Simulation summary

[DFT (PBE)] CuCdS2 in P-4m2: atomic volume = 21.6 Å³ per atom
[DFT (PBEsol)] ordered Sc0.75In0.25N in R-3m, -3% biaxial strain in the (0001) plane, other dimensions held: reciprocal of the direction-averaged inverse hole effective mass = 0.381 m₀, strain energy per atom = 36.98 meV/atom, average in-plane stress (tensile positive) = -17.92 GPa
[SCAN] AgInBi2 in Immm (remark: doubtful: it includes the strain energy of another functional's geometry): formation energy from the elements = 0.16 eV atom⁻¹
[DFT (PBEsol)] NbMo2 in P-3m1: DOS within ~0.2 eV of E_F = 0.536 states/eV per atom, G_VRH = 104.5 GPa, Young's modulus (Voigt–Reuss–Hill average) = 275.0 GPa, elastic stiffness coefficient c11 = 386.5 GPa, elastic stiffness coefficient c12 = 173.1 GPa, elastic stiffness coefficient c13 = 194.3 GPa
[DFT-LDA] InScZnO4 in R3m, -1% uniaxial strain along [11-20]: electron effective mass = 0.27 m₀
[GLLB-SC] ScTaO4 in I-4m2, -3% uniaxial strain along [100]: reciprocal of the direction-averaged inverse hole effective mass = 2.500 m₀
[DFT (PBEsol)] InGa2AlSb4 in R3m: formation energy from the elements = -0.09 eV atom⁻¹
[CHGNet 0.3.0 (machine-learned potential)] MnRh2O4 in Fd-3m, -2.4% biaxial strain in the (001) plane: atomic volume = 11.8 Å³ per atom
[MACE-MPA-0 (machine-learned potential)] Sc2Hf3C4B in R3m: atomic volume = 13.1 Å³ per atom
[DFT (PBEsol)] cubic perovskite BaSnO3: atomic volume = 14.1 Å³ per atom; vs measured: volume = 13.87 Å³/atom (diffraction)
[r2SCAN meta-GGA] ZrTi3Si3Ge in Pm: DOS within ~0.2 eV of E_F = 0.339 states/eV per atom
[PBE+D3(BJ)] CdI2-type MgBr2, -0.5% biaxial strain in the (0001) plane (remark: doubtful): n_e − n_o = -0.092
[DFT (PBEsol)] alpha-Li3N, -3% biaxial strain in the (10-10) plane (remark: without LO-TO splitting): highest-frequency Γ mode without LO–TO splitting = 795 cm-1
[HSE06@PBE] Rb4PtPdF12 in R-3m: computed bandgap = 3.75 eV
[rev-vdW-DF2] SnReSe4 in P3m1, at 2 GPa: DOS within ~0.2 eV of E_F = 0.499 states/eV per atom, spin polarization near E_F = 55.18 %, maximum local spin moment = 0.833 Bohr magnetons
[DFT (PBE)] SnPt3S2Se6, nanosheet, +1.6% uniaxial strain along a shortest lattice vector: unit cell dimension a = 3.788 Å, unit-cell parameter b = 12.83 Å, average nearest-neighbor distance = 2.492 Å, geometric thickness (center to center of the outermost atoms) = 3.092 Å, shortest bond length from Se to its first coordination sphere = 2.524 Å, distance from selenium to the furthest atom in its first coordination sphere = 2.731 Å
[PET-OMat-S (machine-learned potential)] ordered Sn0.5Ge0.5Se2 in P2_1/c: G_VRH = 9.21 GPa, Young's modulus (Voigt–Reuss–Hill average) = 25.41 GPa, ν_VRH = 0.380, longitudinal wave velocity of the polycrystalline aggregate = 3.064 km/s, transverse acoustic velocity v_T in polycrystalline form = 1.347 km/s, Debye characteristic temperature from elastic data = 149.7 K
[r2SCAN meta-GGA] SrLaCuO4 in Fmm2: unit cell dimension a = 5.426 Å, unit-cell parameter b = 5.430 Å, unit cell dimension c = 12.48 Å, D_calc = 6.394 g/cm3, average nearest-neighbor distance = 2.109 Å
[PBE+D3(BJ)] tetragonal SiS2 in I-42d: lowest optical phonon frequency at Γ (imaginary shown as negative) = 126.8 cm-1, average electronic part of the relative permittivity = 5.494
[r2SCAN meta-GGA] HfNiSn in F-43m, on the lattice of HfPdSn: lowest optical phonon frequency at Γ (imaginary shown as negative) = 137.2 cm-1
[PBE+D3(BJ)] TaWSe4 in C2/m: computed bandgap = 0.00 eV
[MACE-MPA-0 (machine-learned potential)] Ir2NiCoAl8 in C222: atomic volume = 15.2 Å³ per atom
[r2SCAN+SOC] LaTe2I2, nanosheet, on the lattice of HfTe2I2: ionization potential (IP) = 5.62 eV
[DFT (PBEsol)] YErV2O8 in I-4: maximum local spin moment = 2.869 Bohr magnetons